Simulation summary

wurtzite ZnTe (P63mc); DFT-PBEsol (remark: doubtful: it includes the strain energy of another functional's geometry); formation energy from the elements -0.39 eV per atom [lab value: ZnTe (F-43m): formation enthalpy = -119.2 kJ/mol (experimental value from handbooks)]
hexagonal intermetallic ThHfPd6 (P63/mmc, no. 194); rSCAN (remark: doubtful: it includes the strain energy of another functional's geometry); formation energy from the elements -0.90 eV per atom
orthorhombic titanium vanadium silicide (TiVSi4) (F222, no. 22); DFT-PBE (remark: doubtful: it includes the strain energy of another functional's geometry); formation energy from the elements -0.50 eV per atom
CdHgTe2 (P3m1); SevenNet-l3i5 (machine-learned potential); formation energy from the elements -0.32 eV per atom